DFT results

RPBE predicts that TiCo₂NiSi₂ in Pmn2₁, orthorhombic has a calculated band gap E_g of 0.00 eV.
LDA gives BaCuP in P6₃/mmc, hexagonal (+1% [0001] uniaxial strain) a calculated band gap E_g of 0.00 eV.
PBEsol gives InAuS₃ in C2/c, monoclinic a calculated band gap E_g of 0.46 eV.
GFN1-xTB (tight binding) predicts that WMo3S3Se5 in P3m1 (+2.4% biaxial strain in the (0001) plane) has a calculated band gap E_g of 0.37 eV.
PBEsol predicts that InAl₂As₂Sb in Imm2, orthorhombic has a calculated band gap E_g of 0.43 eV.
revPBE predicts that Li2PbTiSe4 in Pmm2 has a calculated band gap E_g of 0.00 eV.
PBEsol gives TiSiN₂O in Cc, monoclinic (+2.4% biaxial (010) strain at constant perpendicular cell length) a calculated band gap E_g of 2.29 eV.
LDA predicts that SiGe₃C₄ in P4̄3m, cubic (+3% isotropic strain within the (111) plane) has a calculated band gap E_g of 1.48 eV.
PBE predicts that Cu₂TaNbS₆ in Pmc2₁, orthorhombic (+0.8% [010] uniaxial strain) has a calculated band gap E_g of 0.31 eV.
LDA gives In₂AlN₃ in R3, rhombohedral a calculated band gap E_g of 0.63 eV.
PBE gives Li₈TiO₆ in R3̄, rhombohedral a calculated band gap E_g of 3.47 eV.
PBE predicts that AgIn in P4/mmm, tetragonal (+2.4% isotropic strain within the (001) plane) has a calculated band gap E_g of 0.00 eV.
HSE06 gives a two-dimensional structure of HfSnS₂Se₂ a calculated band gap E_g of 0.19 eV.
PBE+D3(BJ) gives WHf₂ZrS₅Se₃ in Pm, monoclinic a calculated band gap E_g of 0.00 eV.
LDA gives LiAuTaCl₆ in R3, rhombohedral (P = 1 GPa) a calculated band gap E_g of 0.00 eV.
HSE06 predicts that ilmenite-type manganese metastannate (-1.5% isotropic strain within the (0001) plane) has a calculated band gap E_g of 2.22 eV.
HSE06@PBE gives RbNaH₂O₂ in Pm, monoclinic a calculated band gap E_g of 4.34 eV.
PBE predicts that Zn₃PbTe₄ in P6₃mc, hexagonal has a calculated band gap E_g of 0.36 eV.
HSE06@PBE gives Sn₃S₂Se in P3̄m1, trigonal (in the unit cell of Pb₃S₂Se) (remark: doubtful: the step to a band edge, which was taken from another method's bands, may not hold here) a calculated band gap E_g of 0.00 eV.
PBEsol predicts that Sr₂BiVO₆ in I4/m, tetragonal has a calculated band gap E_g of 0.78 eV.
PBE0 gives In₅GaN₆ in P4̄m2, tetragonal a calculated band gap E_g of 1.44 eV.
PBE0 gives Zr₂TiSiO₈ in Cmmm, orthorhombic a calculated band gap E_g of 4.01 eV.
HSE06 predicts that Pb₂SeTe in P3m1, trigonal has a calculated band gap E_g of 1.49 eV. Experiment gives PbSe0.5Te0.5 (alloy, Fm-3m) a band gap of 0.3 eV (300 K, optical gap).
HSE06@PBE predicts that InBPSb in R3m, rhombohedral (P = 1.5 GPa) has a calculated band gap E_g of 0.99 eV.
PBEsol gives ThRu3Si2 in P6/mmm a calculated band gap E_g of 0.00 eV.
PBEsol predicts that HfZrGe₂O₈ in P2, monoclinic has a calculated band gap E_g of 3.33 eV.
r²SCAN gives Ba₃WS₆ in Fm3̄m, cubic (P = 1.5 GPa) a calculated band gap E_g of 0.28 eV.
PBE+D3(BJ) gives ZrSn₃S₂Se₆ in P3m1, trigonal a calculated band gap E_g of 0.49 eV.
HSE03 gives Pb2ZrTiO6 in P4/mmm a calculated band gap E_g of 2.66 eV.
r²SCAN gives AlSb (aluminium antimonide) a calculated band gap E_g of 1.49 eV. As measured, AlSb (F-43m) has a band gap of 1.6 eV.
PBE0@PBE gives Pb₃Ge₃WO₁₂ in R3, rhombohedral (-1% isotropic strain within the (0001) plane) a calculated band gap E_g of 5.58 eV.
HSE06@PBE predicts that YTaO₄ (yttrium orthotantalate) in P4̄m2, tetragonal (P = 4.5 GPa) has a calculated band gap E_g of 4.34 eV. As measured, YTaO4 (P2/c) at ambient pressure has a band gap of 5.1 eV (powder, absorption edge and luminescence excitation).